DFT results

According to PBE+U, NiZnTe₃O₈ in C2 has a heat of formation of -1.5 eV atom⁻¹.
At the DFT (PBEsol) level, SnGeSb₂Te₅ in Cm (remark: doubtful: it includes the strain energy of another functional's geometry) shows a heat of formation of -0.1 eV atom⁻¹.
According to DFT (PBE), CsLaSb₂O₇ in P4/mmm has a heat of formation of -1.9 eV atom⁻¹.
According to MACE-MPA-0 (machine-learned potential), PbGe₂SiTe₅ in Cm has a heat of formation of 0.0 eV atom⁻¹.
According to DFT (PBEsol), In2NSb in R3m has a heat of formation of 0.3 eV atom⁻¹.
At the DFT (PBEsol) level, PbCdSSe in Pmm2 shows a heat of formation of -0.4 eV atom⁻¹.
According to DFT (PBEsol), ZnN₄H₈Br₂ in C2/m has a heat of formation of -0.5 eV atom⁻¹.
According to PET-MAD-S 1.6+D3(BJ) (machine-learned potential), lithium tetrafluoroaluminate in R3̄m has a heat of formation of -3.4 eV atom⁻¹.
At the rSCAN level, ordered Hf₀.₅Zr₀.₂₅Ti₀.₂₅S₂ in I4̄2m (remark: doubtful: it includes the strain energy of another functional's geometry) shows a heat of formation of -1.5 eV atom⁻¹.
At the DFT (PBE) level, ZrTaSiGe in Pmm2 shows a heat of formation of -0.3 eV atom⁻¹.
At the DFT (PBE) level, MgScAgTl in F4̄3m shows a heat of formation of -0.3 eV atom⁻¹.
According to DFT (PBE), K2RuMoO6 in P4/mmm has a heat of formation of -1.6 eV atom⁻¹.
At the PET-OMat-S (machine-learned potential) level, HfTaSi₄ in F222 shows a heat of formation of -0.5 eV atom⁻¹.
According to DFT (PBE), Pb₃HfTi₂O₉ in P3̄m1 has a heat of formation of -2.4 eV atom⁻¹.
According to DFT-LDA, ZrRu₃B₂ in P6/mmm (remark: doubtful: it includes the strain energy of another functional's geometry) has a heat of formation of -0.5 eV atom⁻¹.
According to PBE+D3(BJ), ZrSeTe in P-6m2 has a heat of formation of -1.0 eV atom⁻¹.
According to PBE+D3(BJ), BiVC2 in P3m1 has a heat of formation of 0.8 eV atom⁻¹.
At the PBE+U level, K₂NiZnF₆ in P4/mmm shows a heat of formation of -2.8 eV atom⁻¹.
At the DFT (PBE) level, NiPt in P3m1 (spin-polarized, FM) shows a heat of formation of 0.0 eV atom⁻¹. When NiPt (P4/mmm) is measured, the formation enthalpy is -19 kJ/mol (298 K, calorimetry).
At the PET-OMAD-S (machine-learned potential) level, ordered SnS₀.₂Se₁.₈ in P3m1 (remark: doubtful: it includes the strain energy of another functional's geometry) shows a heat of formation of -0.3 eV atom⁻¹.
At the DFT-LDA level, Co₃Ir in Pmm2 (remark: doubtful: it includes the strain energy of another functional's geometry) shows a heat of formation of 0.1 eV atom⁻¹.
At the DFT (PBE) level, Sc4Te in P-421c (remark: doubtful: it includes the strain energy of another functional's geometry) shows a heat of formation of -0.4 eV atom⁻¹.
According to WC, NbMoC2 in P4/mmm has a heat of formation of -0.3 eV atom⁻¹.
At the PET-MAD-S 1.6 (machine-learned potential) level, Cd4BeTe5 in R3m shows a heat of formation of -0.5 eV atom⁻¹.
According to PET-MAD-S 1.6 (machine-learned potential), bismuth antimonide in F4̄3m has a heat of formation of 0.4 eV atom⁻¹.
At the DFT (r2SCAN) level, B3 aluminum antimonide shows a heat of formation of -0.3 eV atom⁻¹. Measurements on it find a formation enthalpy of -12.034 kcal/mol (298 K).
According to SevenNet-0+D3(BJ) (machine-learned potential), tin nitride in I4̄3d has a heat of formation of 0.1 eV atom⁻¹.
According to DFT (r2SCAN), PbSn₄S₅ in I4/mmm (remark: doubtful: it includes the strain energy of another functional's geometry) has a heat of formation of -0.4 eV atom⁻¹.
At the DFT-LDA level, a two-dimensional crystal of BiSbTe₃ shows a heat of formation of -0.1 eV atom⁻¹.
According to DFT (r2SCAN), PtAs in P6₃/mmc (remark: doubtful: it includes the strain energy of another functional's geometry) has a heat of formation of -0.3 eV atom⁻¹.
According to RPBE, hexagonal nickel(II) sulfide (starting from the P63/mmc structure) (remark: doubtful: it includes the strain energy of another functional's geometry) has a heat of formation of -0.2 eV atom⁻¹. As measured, it has a formation enthalpy of -92.8 kJ/mol, or -0.481 eV/atom (NiAs type, 298 K).
According to SevenNet-0 (machine-learned potential), Sr₃Hf₂NbO₉ in P3̄m1 has a heat of formation of -3.2 eV atom⁻¹.